Simulation summary

r2SCAN meta-GGA run on Ge₃Sn₄ (No. 164) finished: volume per atom = 25 Å^3/atom
DFT (PBEsol) run on ordered In₀.₃Ga₀.₁Al₀.₆As₀.₆Sb₀.₄ (No. 5) finished: volume per atom = 27 Å^3/atom
DFT (PBEsol) run on SrPbSn₂O₆ (No. 121) finished: volume per atom = 13 Å^3/atom
DFT-LDA run on 3R-TaSe₂ (No. 160), at 2 gigapascals finished: volume per atom = 20 Å^3/atom; vs experiment: TaSe2 (P63/mmc) at ambient pressure: volume 21.75 Å³/atom (diffraction)
r2SCAN meta-GGA run on SrAuGe₂ (No. 63) finished: volume per atom = 23 Å^3/atom
r2SCAN meta-GGA run on CsRb3P2F10 (Pmm2) finished: volume per atom = 19 Å^3/atom
HSE12 run on MnTiSb₂ (No. 164) finished: volume per atom = 22 Å^3/atom
MS0 run on Ba₂CoAgN (No. 123) finished: volume per atom = 24 Å^3/atom
MACE-MPA-0 (machine-learned potential) run on NbRu2Zn (Fm-3m) finished: volume per atom = 15 Å^3/atom
DFT-LDA run on CrRh₂Ge (No. 139) finished: volume per atom = 13 Å^3/atom
HSE06 hybrid DFT run on CaCdPH (No. 186) finished: volume per atom = 19 Å^3/atom
HSE06 hybrid DFT run on TiNb₁₁ (No. 65), -1% uniaxial strain parallel to [100] finished: volume per atom = 18 Å^3/atom
SCAN run on Mg3PN3 (P63/mmc), at 1.5 GPa finished: volume per atom = 13 Å^3/atom
r2SCAN+rVV10 run on Ti₃NO₂ (No. 164) finished: volume per atom = 10 Å^3/atom
DFT (PBEsol) run on ordered In₀.₇₅Ga₀.₂₅P₀.₂₅As₀.₇₅ (No. 156), (0001) in-plane biaxial strain of -1.5% finished: volume per atom = 26 Å^3/atom
r2SCAN meta-GGA run on W₂Ni₂AgAu (No. 74) finished: volume per atom = 15 Å^3/atom
DFT (PBEsol) run on K₃BrI₂ (No. 44) finished: volume per atom = 56 Å^3/atom
PET-OMat-S+D3(BJ) (machine-learned potential) run on ordered Ba₂AuSb₀.₅P₀.₅ (No. 10) finished: volume per atom = 38 Å^3/atom
DFT (PBEsol) run on BaIrRhP₂ (No. 119) finished: volume per atom = 19 Å^3/atom
DFT-LDA run on ordered InSe₀.₅S₀.₅ (No. 164) finished: volume per atom = 26 Å^3/atom
DFT-LDA run on B2 TiRu finished: volume per atom = 14 Å^3/atom; vs experiment: volume 14.42 Å³/atom (diffraction)
DFT (PBEsol) run on FeCo₂Ga (No. 225), (001) in-plane biaxial strain of +0.8% finished: volume per atom = 11 Å^3/atom; vs experiment: unstrained FeCo2Ga (Fm-3m): volume 11.80 Å³/atom (diffraction)
DFT (PBEsol) run on Ti₈Ir (No. 139) finished: volume per atom = 16 Å^3/atom
HSE06 hybrid DFT run on Pb3Cd2S5 (I4/mmm), -0.75% biaxial strain in the (100) plane finished: volume per atom = 24 Å^3/atom
DFT (PBEsol) run on EuCuSCl (P4/nmm) finished: volume per atom = 19 Å^3/atom
r2SCAN meta-GGA run on Mo₂Co₃Si₄ (No. 44) finished: volume per atom = 14 Å^3/atom
r2SCAN meta-GGA run on VPd₇Ge₂ (No. 139) finished: volume per atom = 16 Å^3/atom
SevenNet-0+D3(BJ) (machine-learned potential) run on Ag2AsOF5 (Imm2) finished: volume per atom = 17 Å^3/atom
DFT (PBEsol) run on Na₃Ba₃Sb₂Bi (No. 189) finished: volume per atom = 35 Å^3/atom
DFT (PBEsol) run on Ta4CrW3N4 (I4mm), +3% biaxial strain in the (001) plane finished: volume per atom = 12 Å^3/atom
DFT (PBEsol) run on In2Ti2O7 (C2/m) finished: volume per atom = 14 Å^3/atom
MS2 run on dhcp Al (P63/mmc), +2.25% biaxial strain in the (0001) plane finished: volume per atom = 17 Å^3/atom; vs experiment: unstrained Al (Fm-3m): volume 16.60 Å³/atom (diffraction)